Sr2Cu(OH)6 (P21/c): theory against experiment

### Volume
| source | value | notes |
|---|---|---|
| lab | 9.61 Å³/atom | 296 K, diffraction |
| r2SCAN+U | 9.48 Å³/atom | calculated |
| r2SCAN+rVV10 | 9.29 Å³/atom | calculated |
| r²SCAN | 9.48 Å³/atom | calculated |